[GFN1-xTB (tight binding)] SnGeSi4N8 [Pm, monoclinic]: V/N = 11.7 Å³/atom
[PW91] InGa2Al3N6 [Cm, monoclinic], 16 GPa: electron effective mass = 0.25 m0
[LDA] GeSi2N4 [R3m, rhombohedral], 5 GPa: calculated minimum vertical band gap = 2.701 eV
[Stillinger-Weber (force field)] Cd2HgS3 [I-4m2, tetragonal], +1% (001) biaxial strain: V/N = 25.2 Å³/atom
[PBEsol] HfCo4Al8 [I4/mmm, tetragonal], +1.5% (110) biaxial strain: strain perpendicular to the (110) plane = -0.883 %
[PET-OMat-S (machine-learned potential)] In5AlAs6 [Immm, orthorhombic] (remark: without LO-TO splitting): highest Γ-point phonon frequency = 253 cm⁻¹
[PBE+D3(BJ)] InTe [C2/m], -0.75% biaxial strain in the (001) plane: a-axis lattice constant = 12.29 Å, b-axis lattice constant = 4.423 Å, lattice parameter c = 4.779 Å, density = 6.596 g/cm³, average nearest-neighbor distance ⟨dNN⟩ = 2.871 Å, distance from tellurium to the closest atom in its first coordination shell = 2.901 Å; vs experimental value: unstrained InTe (tetragonal, I4/mcm): density = 6.29 g/cm³
[MACE-MPA-0 (machine-learned potential)] ZrHfSi2 [Pm]: polycrystalline shear modulus in the Voigt-Reuss-Hill approximation = 103.5 GPa, VRH Young's modulus = 253.3 GPa, Poisson's ratio (Hill) = 0.224, polycrystalline longitudinal elastic wave velocity vl = 6.102 km s⁻¹, S-wave velocity of the polycrystalline material = 3.638 km s⁻¹, Debye temperature from elastic constants = 463.5 K
[LDA] SiSn [P63mc], -0.5% biaxial strain in the (0001) plane: elastic strain energy = 0.655 meV per atom, average in-plane stress (tensile positive) = -0.791 GPa
[r2SCAN] rock-salt sodium iodide, 2 GPa: calculated minimum vertical band gap = 4.791 eV; vs experimental value: NaI (Fm-3m) at ambient pressure: band gap = 5.86 eV
[PBE] MgZn2O3 [C2/m, monoclinic]: calculated band gap Eg = 1.82 eV; vs experimental value: MgZn2O3 (alloy, P63mc): band gap = 3.99 eV (film, optical transmission)
[LDA] bismuth(III) chloride (BiCl3) [P-31m, trigonal]: calculated minimum vertical band gap = 2.846 eV
[PBE+D3(BJ)] Mo3WS8 [Imm2], +1% biaxial strain in the (010) plane: a-axis lattice constant = 3.181 Å, b-axis lattice constant = 24.09 Å, lattice parameter c = 5.510 Å, density = 5.727 g/cm³, average nearest-neighbor distance ⟨dNN⟩ = 2.407 Å, distance from molybdenum to the closest atom in its first coordination shell = 2.406 Å
[SCAN] TiMoS2Se2 [P3m1], +1.5% uniaxial strain along [11-20] (remark: doubtful: the average over energy may be far from the value at the Fermi level itself, and can even change the other way): density of states within about 0.4 eV of the Fermi energy = 0.221 states/eV per atom
[PBEsol] WS2, sheet, +1% biaxial strain in its plane: electron effective mass = 0.29 m0
[PBE+U] Gd6Ni2Ga [Immm, orthorhombic]: maximum spin magnetic moment on a single atom = 7.020 μ_B
[r2SCAN] wurtzite gallium mononitride [P63mc, hexagonal], +2% equibiaxial strain in (0001), other strain components zero (remark: without LO-TO splitting): highest Γ-point phonon frequency = 670 cm⁻¹; vs experimental value: unstrained GaN (P63mc): highest zone-centre phonon = 692 cm⁻¹ (300 K, inelastic x-ray scattering)
[PBEsol] Ag2Mg2CO [R3m, rhombohedral]: V/N = 14.9 Å³/atom
[PBE+D4] Mg2AgCd [Fm-3m, cubic], uniaxial [111] strain of +2%, laterally clamped: density of states within about 0.2 eV of the Fermi energy = 0.279 states/eV per atom, average Fermi velocity = 12.55 10⁵ m/s
[PBEsol] GaAl3B2N6 [P3m1, trigonal]: calculated band gap Eg = 3.52 eV
[LDA] CuNi2O3 [C2/m, monoclinic]: density of states within about 0.4 eV of the Fermi energy = 0.572 states/eV per atom, spin polarisation in the vicinity of the Fermi level = -9.67 %, maximum spin magnetic moment on a single atom = 1.062 μ_B
[PBE+D3(BJ)] AlBN2 [P-3m1, trigonal]: calculated band gap Eg = 2.10 eV
[PBE+D3(BJ)] Hf3V2Te10 [P-3m1, trigonal]: density of states within about 0.4 eV of the Fermi energy = 0.522 states/eV per atom, spin polarisation in the vicinity of the Fermi level = 44.72 %, maximum spin magnetic moment on a single atom = 1.340 μ_B
[PBE] TaN [P63/mmc]: density of states within about 0.2 eV of the Fermi energy = 0.258 states/eV per atom